PBEsol gives HfTi2Sb (P4_2/mmc, #131) a magnetic moment of 0.00 μB per atom.
r²SCAN+rVV10 gives Sr2(O2)F2 (C2/m) a bulk elastic modulus of 80 GPa.
r2SCAN predicts that sulvanite Cu3NbS4 (P-43m) has a magnetic moment of 0.00 μB per atom.
r2SCAN predicts that AlB2-type ThNi2 has a mean atomic volume of 18.1 Å3/atom. Experiment gives ThNi2 (P6/mmm) a volume of 17.50 Å³/atom (diffraction).
r2SCAN predicts that Ti3WC4 (I4/mmm, #139) has a mean atomic volume of 10.1 Å3/atom.
HSE06+D3 gives CrOF (Pmn21) a mean atomic volume of 10.3 Å3/atom.
HSE06 predicts that Ba2MgB6O12 (R-3, #148) has a calculated electronic band gap of 7.19 eV. Experimentally, it has an optical gap of 6.97 eV (single crystal, UV transmission cut-off).
PBEsol+DMFT at 600 K with a fixed double counting gives VSe5 (Cmcm, #63) a magnetic-ion character at the poorer band edge in DMFT, set to 0 if gapless or if a wide band determines the gap of 0.00 %.
HSE06 predicts that Ba3InAs3 (Pnma, #62) has a calculated direct gap E_g^dir of 1.05 eV.
r2SCAN gives Zr3N (R-3c, #167) a shear modulus of 69 GPa and an E of 178 GPa.
r2SCAN predicts that gurimite (Ba3V2O8) has a magnetic moment of 0.00 μB per atom.
r²SCAN+rVV10 gives mullite-type Bi2Ga4O9 a formation energy per atom of -1.90 eV/atom.
r2SCAN gives a (10-11)-oriented V4AlC3 MAX phase surface a surface energy per unit area of 2.39 J m⁻².
r²SCAN+rVV10 gives ScPS4 (P-1, #2) a magnetic moment of 0.00 μB per atom.
r2SCAN gives a (001)-oriented BaNi2Zn9 surface (I4_1/amd, #141) (without spin polarization) a surface energy per unit area of 1.08 J m⁻².
r2SCAN predicts that a (11-20)-oriented Sr4PbO6 surface (R-3c, #167) has an ionization potential of 4.31 eV.
r2SCAN predicts that Mg2GaCr3S8 (R-3m) has a crystallographic density D_x of 3.31 g cm⁻³, a formation energy with respect to competing phases of 28 meV/atom and a crystal binding energy relative to isolated atoms of 4.06 eV/atom.
r2SCAN predicts that Ti3VMo (R3m, #160) has a magnetic moment of 0.00 μB per atom.
r2SCAN gives a (100)-oriented NaTa3N5 surface (Cmcm, #63) a surface energy per unit area of 1.20 J m⁻².
DD-RSH-CAM with spin-orbit coupling gives brownmillerite Sr2In2O5 an offset of the lowest direct gap above the band gap calculated with DD-RSH-CAM of 0.00 eV.
HSE06 gives Ti2Sn3O10 (Cmm2) a mean atomic volume of 11.3 Å3/atom.
PBEsol+DMFT at 600 K, paramagnetic gives Ti3ON3 (I-43m) a mass enhancement m*/m from DFT+DMFT of 1.12, a coefficient of the T-linear electronic heat capacity per formula unit in DMFT of 4.4 mJ/(mol K²), an instantaneous local moment (DFT+DMFT) of 1.322 μ_B, a long-lived local magnetic moment (DMFT) of 0.05 μ_B and a DMFT spectral gap in the paramagnetic state of 0.0 eV.
r2SCAN gives Ti2Fe3Si (P63/mmc) a crystallographic density D_x of 6.25 g cm⁻³, a formation energy with respect to competing phases of -46 meV/atom, a crystal binding energy relative to isolated atoms of 5.16 eV/atom and a DOS at the Fermi level of 0.36 per eV per atom.
r2SCAN gives AgCr5S8 (P2_1/m, #11) (remark: the magnetic order is undecided) a maximum magnetic moment on an individual atom of 2.68 μ_B, a saturation magnetisation μ_0M_s of 0.00 T and a min(E_non-FM) − E_FM of -19 meV per magnetic atom.